DFT results

According to DD-r²SCANH, Ba2Sr2Se3Te [I4/mmm] has a calculated E_g of 3.2 eV.
According to HSE06+D3, a two-dimensional (2D) nanosheet of titanium chloride TiCl2 [Fmm2] (1 layer) has a calculated E_g of 1.5 eV.
According to r²SCAN+SOC, the (11-20) surface of NaZrS2 [R-3m] (3.6 Å film) has a calculated E_g of 0.0 eV.
At the HSE level, the (010) surface of GaAl4P4As [Cm] (5.8 Å film) shows a calculated E_g of 1.1 eV.
According to GW (G0W0 from PBEsol), the yttrium gallium copper oxide Y3GaCu4O8 [C2/m] has a calculated E_g of 2.5 eV.
According to r²SCAN, the calcium lanthanum platinum silicide CaLaPtSi [Pm] has a calculated E_g of 0.0 eV.
At the HSE level, the (0001) surface of Sc3Rh2 intermetallic [P-3m1] (16.6 Å film) shows a calculated E_g of 0.0 eV.
According to HSE, the (100) surface of RbLiWO4 [I-4] (8.6 Å film) has a calculated E_g of 5.8 eV.
At the PBEsol+SOC level, the zirconium molybdenum oxide ZrMoO4 [I41/amd] shows a calculated E_g of 0.6 eV.
According to HSE03, the (110) surface of Mn2CoSb [F-43m] (8.3 Å film) has a calculated E_g of 0.0 eV.
According to HSE12, the (10-10) surface of ScZr8 intermetallic [P6/mmm] (7.4 Å film) has a calculated E_g of 0.0 eV.
At the HSE level, Ba2Ca2Au4BiSb3 [Cm] shows a calculated E_g of 0.0 eV.
As measured, bulk NiSi (Pnma) has a band gap of 0 eV (a metal, no gap). According to r²SCAN, the (001) surface of MnP-type NiSi [Pnma] (5.5 Å film) has a calculated E_g of 0.0 eV.
At the GAM level, the (010) surface of Sr3Ga4 intermetallic [Immm] (11.8 Å film) shows a calculated E_g of 0.0 eV.
According to HSE, Ag4CdHgSi2Se2Te6 [Cm] has a calculated E_g of 0.8 eV.
At the HSE level, the (0001) surface of Co3Ga2Al2 intermetallic [R-3m] (12.8 Å film) shows a calculated E_g of 0.0 eV.